Calculated properties

crystal, space group, theory, result, observed
CuInTe2, I-42d, r²SCAN+D4, bulk modulus 51 GPa, bulk modulus = 45 GPa (at room temperature)
Li2WO4, R-3, GGA-PBE, volume 14.1 Å³/atom, volume = 13.61 Å³/atom (diffraction)
Bi12SiO20, I23, vdW-DF-cx, calculated band gap 2.38 eV, "band gap = 3.25 eV (single crystal, spectroscopic ellipsometry)"
D022 Pt3V, "I4/mmm, No. 139", RPBE, lattice constant a 3.912 Å; lattice constant c 7.980 Å, "a = 3.861, c = 7.824 Å (diffraction)"